Calculated properties

[HSE06] SnSrSi5N8 in Pmn2_1, orthorhombic: calculated smallest direct gap = 3.51 eV, mass density = 4.18 g/cm³
[r2SCAN] Mo2ZrC3 in P6_3/mmc, hexagonal: calculated electronic band gap = 0.00 eV
[r2SCAN] TiO2-II in Pbcn, orthorhombic: atomic volume = 10.2 Å³/atom; vs measured: TiO2 (P42/mnm): volume 10.40 Å³/atom (diffraction)
[r2SCAN] (001) Zn3Ir5Nb5Mg2Sb2 surface in Imm2, orthorhombic (remark: may be polar): surface energy σ = 1.83 J/m²
[r2SCAN] Sn2Ir3Lu in P6mm, hexagonal: B0 = 148 GPa
[HSE06] RbScI3 in P63/mmc: calculated smallest direct gap = 1.60 eV
[r2SCAN, from the Fermi surface] Cu2ScY in Fm-3m, cubic: mean intraband plasma frequency = 4.93 eV
[r2SCAN+rVV10] CsHf12In3Bi3 in R-3m: mass density = 11.43 g/cm³, signed distance to the hull of all other phases (positive above) = 8 meV per atom, cohesive energy of the solid = 5.33 eV/atom, D(EF) = 0.57 per eV per atom
[r2SCAN] NaAuS2O8 in P2_1/c, monoclinic: shear elastic modulus = 14 GPa, Young's modulus E = 36 GPa
[derived from a search for surface states (r2SCAN)] berlinite-type GaPO4: semi-local surface gap normalised to the bulk value, Eg,surf/Eg,bulk = 91 %
[r2SCAN+rVV10] Bi3AuPd in Pm, monoclinic: shear elastic modulus = 13 GPa, Young's modulus E = 36 GPa
[r2SCAN] Ga4As2O9 in Pmna, (001) surface: surface energy σ = 0.80 J/m²